Computed values

AlInO₃ (space group R3c) | PBEsol | compression modulus 181 GPa
GaCuC (space group F-43m) | r2SCAN | calculated Eg 0.00 eV
NbFeZn2 (space group P4/mmm) | PW91 | net spin moment 0.60 μ_B/atom
Mg₂SiGeO₆ (space group R3), biaxially strained by +1.5% in the (0001) plane | MACE-MPA-0+D3(BJ) (machine-learned potential) | energy relative to the unstrained structure 6.219 meV per atom | ⟨σ∥⟩ (tension positive) 6.981 GPa
Fe₂CaSe₄ (space group I4₁/amd) | AM05 | near-Fermi-level density of states (DOS, window half-width ≈ 0.4 eV) 1.028 states/eV per atom | largest on-site spin moment 1.803 μB
β-V₂Mn₂O₇ | PBEsol | volume 12.1 Å³ per atom; vs measured: volume 12.85 Å³/atom (diffraction)
MoTiS₄ (space group P-6m2), ε_[1-100] = +0.75%, uniaxial | PBE+D3(BJ) (remark: doubtful: the average over energy may be far from the value at the Fermi level itself, and can even change the other way) | near-Fermi-level density of states (DOS, window half-width ≈ 0.2 eV) 0.204 states/eV per atom
Zr₃SrBa₂O₉ (space group P4/mmm) | SevenNet-l3i5 (machine-learned potential) (remark: without LO-TO splitting) | highest optical phonon frequency at Γ 740 1/cm